Calculated properties

Q: What does r2SCAN give for LaB<sub>4</sub>C<sub>2</sub> [I4/mmm]?
A: The cell volume per atom is 8.9 Å³/atom.

Task: estimate the HSE06 result for ordered Cs<sub>0.5</sub>Li<sub>1.5</sub>CdS<sub>2</sub> [I-4m2].
Answer: formation energy per atom -1.16 eV/atom

Task: estimate the r2SCAN result for LuGaAl [Pnma] (spin-restricted).
Answer: density 7.83 g/cm3, cohesive energy E<sub>c</sub> 4.18 eV/atom and density of states at the Fermi energy 0.516 per eV per atom

Q: What does r²SCAN+rVV10 give for TaMoCN [Pmm2]?
A: The cell volume per atom is 10.5 Å³/atom.

Q: What does r²SCAN+rVV10 give for CsAg<sub>3</sub>Se<sub>2</sub> [C2/m]?
A: The cell volume per atom is 25.6 Å³/atom.
Measurements on it find a volume of 26.02 Å³/atom (diffraction).

Q: What does r2SCAN give for NbSn<sub>2</sub> [Fddd]?
A: The density is 8.12 g/cm3, the E<sub>hull</sub> (compound itself excluded from the hull) is -2 meV/atom, the cohesive energy E<sub>c</sub> is 4.43 eV/atom and the density of states at the Fermi energy is 0.54 per eV per atom.
Measurements on NbSn2 (Fddd) find a density of 8.08 g/cm³.

Q: What does PBE give for Mn<sub>3</sub>Co<sub>3</sub>Si<sub>2</sub> [Im-3m]?
A: The cell volume per atom is 11.2 Å³/atom.

Q: What does r2SCAN give for CsLi3Cd2Se4 [P3m1]?
A: The formation energy per atom is -1.15 eV/atom.